DFT results

| compound | space group | system | method | remark | result | measured |
|---|---|---|---|---|---|---|
| Pr3Ni6Si2 | Im-3m | (110) surface | r2SCAN | on the PrNiSi side of (110), N next to Pr, H to Pr and Si | dissociative chemisorption energy of NH3 with fragments on neighbouring sites at the r²SCAN level -1.87 eV | - |
| GaCo3Mn2 | No. 65 | - | r2SCAN | - | V/N 11 Å³/atom | - |
| ordered HgSe0.2S0.8(10-11) surface | No. 160 | - | r2SCAN | - | surface energy γ 0.3 J/m² | - |
| GeSi3 | P-4m2 | interstitial C | the study of a defect in DD-RSH-CAM (with r2SCAN's lattice and size correction) | - | donor ionisation energy EC − ED calculated with DD-RSH-CAM 0.60 eV; min(ET − EV, EC − ET) for the deepest defect level in DD-RSH-CAM 0.29 eV | - |
| ZnHg2MgTe4 | No. 82 | - | HSE06 | - | theoretical Eg 1.3 eV | - |
| perovskite VYO3 | No. 62 | - | a learned potential, on slabs that it relaxed and DFT didn't | - | area-weighted surface energy of the Wulff shape (MLIP-relaxed slabs, no DFT relaxation) 1.77 J/m²; surface area share of the dominant form in the equilibrium morphology (slabs relaxed by ML potential, not DFT) 56 %; Wulff shape flatness (MLIP-relaxed slabs, no DFT relaxation) 1.01; elongation of the Wulff polyhedron based on surface slabs relaxed by a machine-learned force field instead of DFT 1.04; sphericity of the equilibrium crystal shape from slabs relaxed with a machine-learning potential rather than DFT 0.94 | - |
| Fe38O39 | P-1 | - | r2SCAN+U | - | formation enthalpy -1.4 eV/atom | - |
| wurtzite-stannite copper cadmium tin sulfide | - | - | r2SCAN | - | minimum anti-site pair energy 0.27 eV | - |
| CaGeSe2 | Pm | - | r2SCAN+rVV10 | - | V/N 25 Å³/atom | - |
| BeZnO2 | No. 33 | - | HSE06 | - | theoretical Eg 4.8 eV | - |
| Pt2USi | No. 63 | - | r2SCAN | - | total magnetic moment per atom 0.0 μ_B/atom | - |
| Cd2HgSeS2(100) surface | No. 36 | - | HSE06, as a correction to r2SCAN+rVV10 | - | ionization energy (HSE06) 6.34 eV; E_vac − EC (HSE06) 4.95 eV | - |
| Bi3Ca2Ba2 | No. 12 | - | r2SCAN+rVV10 | - | compression modulus 28 GPa | - |
| crednerite (MnCuO2) | - | - | r2SCAN+U+rVV10 | - | total magnetic moment per atom 0.0 μ_B/atom | - |
| Ca3V2O8 | R-3m | - | HSE06 | - | theoretical Eg^dir 5.17 eV | Ca3V2O8 (R3c): band gap = 3.55 eV (powder, UV-vis diffuse reflectance) |
| In2Ge2Te | No. 166 | - | r2SCAN+rVV10 | - | formation enthalpy -0.1 eV/atom | - |
| InTa3 | No. 223 | - | PBEsol | - | ρ 14.99 g cm⁻³; formation energy with respect to competing phases 104 meV per atom; D(EF) 1.63 per eV per atom | - |
| ordered CsSe0.5S0.5(10-2) surface | No. 14 | - | the study of adsorption in HSE06+D4 (starting from r2SCAN+rVV10's structures) | - | ΔE_ads(CO) at the HSE06-D4 level -0.24 eV | - |
| CoYC2 | No. 38 | - | r2SCAN | - | elongation of the crystal's equilibrium form 1.08; Wulff shape flatness 1.22; ⟨γ⟩_Wulff 1.71 J/m²; formation energy of a 5 nm nanoparticle -0.210 eV/atom; sphericity (Wulff construction) 0.89 | - |
| Pd2Th5(11-1) surface | No. 15 | - | r2SCAN | - | surface energy γ 1.2 J/m² | - |
| monoclinic thorium dicarbide | - | - | r2SCAN | - | elongation of the crystal's equilibrium form 1.01; Wulff shape flatness 1.08; Wulff area fraction of the main facet family 64 %; ⟨γ⟩_Wulff 1.097 J/m²; formation energy of a 5 nm nanoparticle -0.234 eV/atom; sphericity (Wulff construction) 0.81 | - |
| CdSr4Ba11O16(301) surface | No. 139 | - | r2SCAN | - | surface energy γ 0.5 J/m² | - |
| Ni17O4(AsO6)2(AsO4)4 | P2/m | - | r2SCAN+U | - | highest magnetic moment on any atom 1.69 μ_B; magnetic polarization J 0.00 T; magnetic energy difference ΔE = E_other − EFM (lowest-energy other order) -47 meV per magnetic atom | - |
| Ta5Ge | No. 65 | - | r2SCAN | - | ρ 15.48 g cm⁻³; formation energy with respect to competing phases 104 meV per atom; cohesive energy 7.40 eV/atom; D(EF) 0.58 per eV per atom | - |